Calculated properties

Q: What does PBEsol give for Mn3Cr2V (space group No. 123) ([001], [110] shear strain component = +3.38%)?
A: The near-Fermi-level density of states (DOS, window half-width ≈ 0.2 eV) is 1.338 states/eV per atom, the strain energy Es is 4.409 meV atom⁻¹ and the τ_shear is 3.803 GPa.

Task: estimate the mBEEF result for carbon disulfide (space group No. 136) (+2.25% (001) biaxial strain, out-of-plane dimension fixed).
Answer: calculated smallest direct gap 3.605 eV

Task: estimate the HSE06+D3 result for C18H22Al2O4Se2 (space group P-1) (at 1 GPa).
Answer: longest Se–X distance (X = first-shell neighbor) 1.907 angstrom and change in cell volume -8.265 %

Q: What does r²SCAN give for Ga2Zn6Ag3BO12 (space group No. 23) (+2.25% (010) biaxial strain, out-of-plane dimension fixed)?
A: The average nearest-neighbor distance is 1.889 angstrom, the smallest first-neighbour distance of zinc is 2.009 angstrom and the longest Zn–X distance (X = first-shell neighbor) is 2.044 angstrom.

Task: estimate the PET-OMat-S (machine-learned potential) result for Pd5Ti3 (space group No. 123) (+1.2% axial strain in the [100] direction).
Answer: volume per atom 15.7 Å³/atom

Q: What does r²SCAN give for Zn4Sn3SiP8 (space group C2) (+2.4% biaxial strain in the (001) plane)?
A: The calculated smallest direct gap is 1.214 eV.

Task: estimate the HSE03 result for Pt4ScEu3 (space group No. 123).
Answer: magnetic moment 2.65 Bohr magnetons per atom

Q: What does HSE06 give for Cd2Ag3SbO6 (space group No. 12) (remark: doubtful)?
A: The direction-averaged hole mass mh (harmonic mean) is 2.776 mₑ.

Task: estimate the HSEsol result for YbNiIn2 (space group Cmcm).
Answer: calculated VBM–CBM gap 0.00 eV

Q: What does vdW-DF-cx give for KCO2H (space group No. 63)?
A: The calculated smallest direct gap is 4.111 eV.

Q: What does r²SCAN give for Ta6Mo (space group I4/mmm) (-1.5% biaxial strain in the (110) plane)?
A: The near-Fermi-level density of states (DOS, window half-width ≈ 0.2 eV) is 1.117 states/eV per atom, the strain energy Es is 7.103 meV atom⁻¹ and the direction-averaged in-plane stress σip (positive for tension) is -4.388 GPa.

Q: What does HSE06 give for PbCd4S3Te2 (space group No. 8) (with the lattice vectors of Cd4HgS3Te2)?
A: The calculated VBM–CBM gap is 1.83 eV.

Q: What does PBEsol give for K2LiAgBr2Cl2 (space group Pmm2)?
A: The heat of formation is -1.48 eV atom⁻¹.

Q: What does N12 give for W2TaGe (space group No. 40)?
A: The calculated VBM–CBM gap is 0.00 eV.

Task: estimate the r²SCAN result for Ga3Ni2Co2Hf (space group No. 115).
Answer: near-Fermi-level density of states (DOS, window half-width ≈ 0.2 eV) 0.756 states/eV per atom

Task: estimate the SOGGA11 result for ZnRu3Ge2 (space group No. 123) (at 9 gigapascals).
Answer: volume per atom 13.5 Å³/atom

Task: estimate the rVV10 result for SrPbCl6 (space group R-3m).
Answer: heat of formation -1.44 eV atom⁻¹

Q: What does SCAN give for Mg2Pt3Si (space group R-3m) (remark: doubtful: it includes the strain energy of another functional's geometry)?
A: The heat of formation is -1.02 eV atom⁻¹.

Task: estimate the PBEsol result for Al6CoGe2 (space group No. 189) (P-62m site ordering, fraction of unlike pairs = 42%).
Answer: near-Fermi-level density of states (DOS, window half-width ≈ 0.4 eV) 0.425 states/eV per atom

Q: What does r²SCAN give for Cu3AsS4 (space group I-42m) (+1.2% biaxial strain in the (100) plane)?
A: The calculated VBM–CBM gap is 0.00 eV.
Experimentally, unstrained Cu3AsS4 (I-42m) has a band gap of 1.2 eV.

Task: estimate the PBEsol result for magnesium metagermanate (space group No. 99) (with the lattice vectors of MgTiO3).
Answer: calculated VBM–CBM gap 0.44 eV
As measured, unstrained MgGeO3 (Pbca) has an optical gap of 5.68 eV (polycrystal, 295 K, diffuse reflectance).

Task: estimate the HSE06 result for CrCuPd6 (space group P4/mmm) (remark: not the ground state).
Answer: near-Fermi-level density of states (DOS, window half-width ≈ 0.2 eV) 0.628 states/eV per atom, spin polarization near the Fermi level 61.09 % and maximum local spin moment 3.635 μB

Q: What does SOGGA give for GaNiSe2 (space group No. 25)?
A: The near-Fermi-level density of states (DOS, window half-width ≈ 0.4 eV) is 0.628 states/eV per atom.

Task: estimate the r²SCAN0 result for C10H12N2O8Te2 (space group No. 2).
Answer: calculated VBM–CBM gap 5.38 eV

Task: estimate the LDA result for MnCo3Fe2Ni2 (space group P-4m2) (on the lattice of MnCo3Pt2Ni2).
Answer: near-Fermi-level density of states (DOS, window half-width ≈ 0.2 eV) 1.456 states/eV per atom, spin polarization near the Fermi level -12.63 %, maximum local spin moment 2.512 μB, E_MAE (easy axis > 0) -0.006 meV atom⁻¹, E_MCA/V (easy axis positive) -0.084 MJ/m³ and orbital contribution to the magnetic moment of the most magnetic element 0.018 μB

Task: estimate the PBEsol+DMFT result for FeTe (space group Fm-3m) (remark: not the ground state).
Answer: max. long-lived d moment (PM state) 2.413 μB and largest instantaneous d-shell magnetic moment 2.639 μB

Q: What does GFN1-xTB (tight binding) give for W3NbSSe7 (space group No. 156)?
A: The volume per atom is 18.3 Å³/atom.

Task: estimate the r²SCAN+D3(BJ)-ATM result for In4Ta2Sc (space group No. 139).
Answer: volume per atom 20.9 Å³/atom

Q: What does PBEsol give for Ni2Co3Fe3 (space group No. 99)?
A: The near-Fermi-level density of states (DOS, window half-width ≈ 0.2 eV) is 0.824 states/eV per atom, the spin polarization near the Fermi level is -58.80 %, the maximum local spin moment is 2.692 μB, the E_MAE (easy axis > 0) is -0.008 meV atom⁻¹, the E_MCA/V (easy axis positive) is -0.115 MJ/m³ and the orbital contribution to the magnetic moment of the most magnetic element is 0.055 μB.

Task: estimate the r²SCAN result for Ir3Ru2NiBa3As6 (space group No. 22).
Answer: volume per atom 21.3 Å³/atom

Task: estimate the HSE06+D3(BJ) result for VNbBr6 (space group No. 162) (with the lattice vectors of NbVI6).
Answer: magnetic moment 0.25 Bohr magnetons per atom

Q: What does HISS give for C24H16 (space group No. 4) (at 4 gigapascals)?
A: The calculated smallest direct gap is 1.143 eV and the direction-averaged hole mass mh (harmonic mean) is 1.530 mₑ.
In experiments on C24H16 (P21), the optical gap is 2.21 eV (film, UV-vis absorption onset).